DFT (PBEsol) gives Li4AgAu3S4 (No. 12) a volume of 18.6 Å³/atom.
PET-OMAD-S (machine-learned potential) predicts that Li4SrAs2 (R-3m) has a lowest optical phonon frequency at Γ (imaginary shown as negative) of 89.52 cm^-1, an average lattice thermal conductivity at 300 K of 3.365 W/m-K, a phonon thermal conductivity κ_ph in the plane normal to c at 300 K of 3.674 W/m-K, a lattice thermal conductivity in the c direction at 300 K of 2.747 W/m-K and a mean phonon thermal conductivity κ_ph at 300 K, excluding phonon-isotope scattering of 3.389 W/m-K.
HLE17 predicts that TaSi4C5 (P3m1) has an average DOS within approximately ±0.2 eV of the Fermi level of 0.281 states/eV per atom.
r2SCAN meta-GGA predicts that CaCoOS (No. 36) (under +1.5% shear between [010] and [100]) has a magnetic moment of 0.00 μ_B/atom.
DFT (PBEsol) predicts that ScAlSn (No. 63) has a lowest optical phonon frequency at Γ (imaginary shown as negative) of 70.91 cm^-1, a λ of 0.412 and an electron mean free path λ (300 K) of 6.775 nm.
HSE06 hybrid DFT gives KTaO3 (No. 65) an E_f of -2.71 eV/atom. In the lab, KTaO3 (perovskite, Pm-3m) shows a formation enthalpy of -1408 kJ/mol (powder, calorimetry).
r2SCAN meta-GGA predicts that CaNi2Ga (R-3m) has a phonon-limited in-plane resistivity ρ_ab at 300 K of 9.531 μΩ·cm, a phonon contribution to the c-axis resistivity at 300 K of 57.29 μΩ·cm, a λ of 0.366 and an electron mean free path λ (300 K) of 7.874 nm.
SCAN+rVV10 predicts that CuAl3 (No. 221) (fixed TiAl3 cell) has a calculated band-gap energy of 0.00 eV.
DFT (PBEsol) gives SrTiIrIn (F-43m) (remark: without LO-TO splitting) a highest Γ-point phonon frequency of 202 cm^-1.
AM05 gives LiAlSiSe4 (I-4) an E_f of -0.77 eV/atom.
DFT (PBEsol) predicts that Mg2ScPd2 (No. 12) (+0.8% uniaxial strain parallel to [001]) has a lowest optical phonon frequency at Γ (imaginary shown as negative) of 83.60 cm^-1.
DFT (PBEsol) gives MgGa2SeS2Te (No. 1) a volume of 24.9 Å³/atom.
HSE06 hybrid DFT predicts that In2AlN3 (No. 156) (-0.5% uniaxial strain parallel to [0001]) has a calculated E_g (direct) of 1.397 eV.
LDA (VWN) predicts that NbIr3 (Pm-3m) (+2.25% biaxial strain in the (001) plane, other dimensions held) has an average DOS within approximately ±0.2 eV of the Fermi level of 0.441 states/eV per atom and a mean Fermi speed of 5.694 10⁵ m/s.
MS1 predicts that ZnTiF6 (No. 2) (remark: doubtful: it includes the strain energy of another functional's geometry) has an E_f of -3.00 eV/atom.
DFT (PBEsol) gives ZnCd4Se5 (R3m) a θ_D^el of 193.7 K.